Computed values

Formula, Space group, System, Method, Remark, Result, experimental value
Na2TiO3, Immm, -, MACE-MPA-0 (machine-learned potential), -, ΔHf -2.4 eV/atom, Na2TiO3 (phase not stated): formation enthalpy -1576.1 kJ/mol (298 K)
In3GaSe4, P3m1, +0.5% uniaxial strain along [0001], LDA, doubtful: the gap is so narrow that the bands may be inverted, electron effective mass m* 0.06 m₀, -
diindium monoxide, Pn-3m, -, WC, -, average volume per atom 22 Å³/atom, -
calcium palladium arsenide (CaPd2As2), I4/mmm, -, PBE, -, (ρλ)_c 10.48 10⁻¹⁶ Ω m², -
ordered AlP0.6As0.4, R3m, uniaxial strain ε = -1% along [0001], GFN1-xTB (tight binding), -, E_strain 0.755 meV per atom; longitudinal stress in uniaxial tension (+) or compression (−) -1.135 GPa, -
BaCaTi2O6, Imm2, -1% biaxial strain in the (001) plane, PBEsol, -, average volume per atom 12 Å³/atom, -
Ga2Sb2S3Te3, Cm, -, PET-OMat-S+D3(BJ) (machine-learned potential), without LO-TO splitting, highest-frequency Γ mode without LO–TO splitting 324 1/cm, -
marcasite-type RuP2, Pnnm, -, PBEsol, -, average volume per atom 14 Å³/atom, volume 14.42 Å³/atom (diffraction)
cubic dititanium carbide, -, (001) plane strained biaxially by -1.5%, PET-OMat-S (machine-learned potential), -, E_strain 2.614 meV per atom; average of the two in-plane principal stresses (tension taken as positive) -2.184 GPa, -
CoO, P42/mmc, -, RPBE+U, -, D(E) averaged from about 0.2 eV below to about 0.2 eV above EF 0.073 states/eV per atom; spin polarization near the Fermi level 32.69 %; maximum spin magnetic moment on a single atom 2.706 Bohr magnetons, CoO (Fm-3m): ordered moment 3.98 μB (for Co)
RbSSeTi, Pmm2, -, HSE06, -, maximum spin magnetic moment on a single atom 0.804 Bohr magnetons, -
FeSi-type ruthenium monosilicide, P213, -, PBEsol, -, average volume per atom 13 Å³/atom, -
ZB indium monophosphide, -, uniaxial strain ε = +0.8% along [001], PBEsol, without LO-TO splitting, highest-frequency Γ mode without LO–TO splitting 296 1/cm, "unstrained InP (zincblende, F-43m): highest zone-centre phonon 308.2 cm⁻¹ (4.2 K, quoted from earlier work)"
natrite (disodium carbonate), -, (010) plane strained biaxially by -1%, HSE06@PBE, -, calculated minimum direct band gap 6.204 eV, -
strontium cobalt oxide (SrCo2O3), Cmmm, (010) plane strained biaxially by -0.8%, CHGNet 0.3.0 (machine-learned potential), doubtful: it relaxed to a cell whose proportions differ from the given one's by over 8%, E_strain 0.309 meV per atom; average of the two in-plane principal stresses (tension taken as positive) -0.454 GPa, -
GaAlNAs, P3m1, -, MACE-MPA-0 (machine-learned potential), -, average volume per atom 17 Å³/atom, -
barium magnesium bromide (Ba2MgBr6), P-3m1, -, PBE, -, calculated minimum direct band gap 3.306 eV, -
ordered Ta0.5Nb0.5P, Pc, (001) plane strained biaxially by -0.75%, PBEsol, -, average volume per atom 15 Å³/atom, -
O3S3Sb4, C2, -, PBE+D3(BJ), without LO-TO splitting, highest-frequency Γ mode without LO–TO splitting 572 1/cm, -
ordered Hg0.6Zn0.4Se0.4Te0.6, R3m, -, PET-OMAD-S (machine-learned potential), -, average volume per atom 30 Å³/atom, -
GeSi2, P-3m1, -, rSCAN, -, hole effective mass mh* harmonically averaged over directions 0.182 m₀, -
titanium iron oxide (TiFe3O6), R3, (0001) plane strained biaxially by +1%, PBE, -, average volume per atom 10 Å³/atom, -
ordered SnCdS0.5Se1.5, Pm, -, LDA, -, D(E) averaged from about 0.2 eV below to about 0.2 eV above EF 0.126 states/eV per atom, -
chromous fluoride, P21/c, -, HSEsol, -, magnetic moment 1.3 μB per atom, -